DFT results

Formula & Symmetry & Case & Method & Remark & Result & experiment \\
\hline
Ga1 Si1 Th1 & No. 119 & - & MACE-MPA-0 (machine-learned potential) & - & formation energy per atom -0.65 eV atom⁻¹ & - \\
tetragonal yttrium oxychloride & - & neutral H interstitial defect (H$_{i}$), calculated in a cell of 24 atoms & PBEsol & doubtful & computed largest spacing between adjacent energy levels near the Fermi level 4.580 eV & - \\
Ag1 In1 Li2 & No. 216 & neutral vacancy on the Li sublattice (V$_{Li}$) (next to 4 In and 4 Li), 32 atoms per supercell, pure elements as reference & PBEsol & - & formation enthalpy 1.01 eV & - \\
Pd4 Se7 Te1 & No. 146 & - & PBEsol & - & volume per atom 20.0 A^3/atom & - \\
In1 N5 Sc4 & No. 139 & - & HSE03 & - & computed E$_{gap}$ 1.06 eV & - \\
VNbSe4 & P21/c & - & r2SCAN & - & computed E$_{gap}$ 0.00 eV & - \\
Co1 Fe2 Ni1 (001) & No. 63 & 8.1 Å thick film & PET-OMat-S (machine-learned potential) & - & E$_{surf}$ 2.06 J/m^2 & - \\
H1 Si3 & No. 164 & freestanding sheet, 2-layer & LDA (VWN) & - & computed E$_g$^dir 1.264 eV & - \\
As2 Ga3 P1 & No. 156 & Se atom occupying a P lattice site (Se$_{P}$), biaxial ε$_∥$ = +0.5% in (0001) ({111} in cubic indices), 1/4 substitution & r2SCAN & doubtful: it includes the strain energy of another functional's geometry & substitution energy E$_{sub}$ 0.51 eV & - \\
ferroelectric LiTaO3 & R3c & (11-20) surface, 5.2 Å film & PBE & - & ⟨d$_{NN}$⟩ 1.874 Å; film thickness measured between the outermost atomic centers 4.910 Å; smallest interatomic separation 1.817 Å & - \\
As1 Cu3 Se4 & No. 121 & Ge atom occupying an As lattice site (Ge$_{As}$), sublattice concentration 1/4 & r2SCAN & - & density of states N(E) averaged over approximately E$_F$ ± 0.4 eV 0.343 states/eV per atom & - \\
β-germanium nitride & - & - & PBEsol+D3(BJ) & doubtful: it includes the strain energy of another functional's geometry & formation energy per atom -0.28 eV atom⁻¹ & Ge3N4 (phase not stated): formation enthalpy = -15.1 kcal/mol (298 K) \\
PdPb2 & I4/mcm & Cu substituting for Pd, 1 in 8 & PBE & - & substitution energy E$_{sub}$ 0.80 eV & - \\
ZnSb2 & Pa-3 & (001) surface, 6.6 Å film & LDA & doubtful & density of states N(E) averaged over approximately E$_F$ ± 0.2 eV 0.306 states/eV per atom & - \\
zinc-blende SiGe & No. 216 & - & LDA & doubtful: it includes the strain energy of another functional's geometry & formation energy per atom 0.03 eV atom⁻¹ & - \\
Mo1 W6 & No. 12 & - & PBE & - & density of states N(E) averaged over approximately E$_F$ ± 0.2 eV 0.471 states/eV per atom & - \\
Pt1 Re2 Ru1 Si2 & No. 31 & - & RPBE & - & density of states N(E) averaged over approximately E$_F$ ± 0.4 eV 0.542 states/eV per atom & - \\
Zr2As3P & Pm & neutral P vacancy (7-fold site), 24-atom cell, from the pure elements & r2SCAN & doubtful: it includes the strain energy of another functional's geometry & formation enthalpy 2.64 eV & - \\
molybdenum mononitride (11$\bar{2}$0) & No. 194 & 5.6 Å thick film & r2SCAN & - & work function 4.19 eV & MoN (phase not stated): work function = 5.33 eV (capacitor top electrode material) \\
Li1 Na1 S2 (010) & No. 12 & 11.4 Å thick film & PBE & doubtful: it includes the strain energy of another functional's geometry & E$_{surf}$ 0.38 J/m^2 & - \\
diamond (carbon) & - & substitutional Si atom (Si$_{C}$), sublattice concentration 1/54 & HSE06@PBE & - & computed largest spacing between adjacent energy levels near the Fermi level 4.967 eV; computed HOMO-LUMO energy gap ΔE$_{HL}$ 4.967 eV & undoped C (diamond, Fd-3m): band gap = 5.3 eV (0 K) \\
MgSn5O6 & Cm & sheet, 1 layer & r²SCAN+rVV10 & doubtful: it includes the strain energy of another functional's geometry & formation energy per atom -1.49 eV atom⁻¹ & - \\
Sb2SeTe2 & - & As substituting for Se (6-fold site) in a sheet, 1 in 4 & LDA & - & a 4.110 Å; b 7.122 Å; geometric thickness (center to center of the outermost atoms) 7.211 Å; average bond length at the dopant site (6 nearest neighbors) 2.929 Å; relative change in area per atom -0.821 % & - \\
wurtzite zinc selenide & No. 186 & Sb atom occupying a Se lattice site (Sb$_{Se}$), +2% biaxial strain in the (0001) plane, 1/18 doping & HSE06 & - & computed largest spacing between adjacent energy levels near the Fermi level 1.305 eV; computed HOMO-LUMO energy gap ΔE$_{HL}$ 0.330 eV; maximum atom-resolved spin moment 0.242 μ_B & undoped ZnSe (wurtzite, P63mc): band gap = 2.8 eV (0 K, direct) \\
C2 Cu2 Mg1 Zr1 & No. 123 & neutral vacancy on the Cu sublattice (V$_{Cu}$), calculated in a cell of 24 atoms & RPBE & - & density of states N(E) averaged over approximately E$_F$ ± 0.4 eV 0.475 states/eV per atom & - \\
TiMoAlC & P-6m2 & neutral Ti vacancy, 32-atom cell & PBE & - & density of states N(E) averaged over approximately E$_F$ ± 0.4 eV 0.513 states/eV per atom & - \\
Al1 As4 Ga4 P1 & No. 8 & neutral P-on-As antisite (P$_{As}$) (site 1 of 4), 30 atoms per supercell, pure elements as reference & SevenNet-l3i5 (machine-learned potential) & - & formation enthalpy -0.25 eV & - \\
Ge2 La1 Mn2 & No. 139 & Al atom occupying a Ge lattice site (Al$_{Ge}$), sublattice concentration 1/10 & PBEsol & - & density of states N(E) averaged over approximately E$_F$ ± 0.4 eV 0.716 states/eV per atom; spin polarisation of the electronic states near the Fermi level -24.39 %; total magnetization of the cell 19.21 μ_B; maximum atom-resolved spin moment 2.029 μ_B & - \\
gamma-yttrium disilicate (010) & No. 14 & 10.8 Å thick film & PBE & doubtful: it includes the strain energy of another functional's geometry & E$_{surf}$ 0.95 J/m^2 & - \\
F4 Li3 Na1 & No. 221 & - & PET-MAD-S 1.6 (machine-learned potential) & - & maximum phonon frequency at Γ (simulation cell) 481.6 1/cm; E$_{mix}$ (ref. LiF and NaF, both Fm$\bar{3}$m) 71.55 meV/atom & - \\
Pb3 S4 Sn1 & No. 65 & neutral vacancy on the S sublattice (V$_{S}$) (next to 4 Pb and 2 Sn), calculated in a cell of 32 atoms & PBEsol & - & computed HOMO-LUMO energy gap ΔE$_{HL}$ 0.000 eV & - \\
Mg1 O4 Zn3 & No. 25 & N atom occupying an O lattice site (N$_{O}$) (next to 2 Mg and 2 Zn), with 6.25% nitrogen & PBE & doubtful & computed largest spacing between adjacent energy levels near the Fermi level 0.716 eV & Mg1 O4 Zn3 (alloy, P63mc): band gap = 3.83 eV (film, optical absorption) \\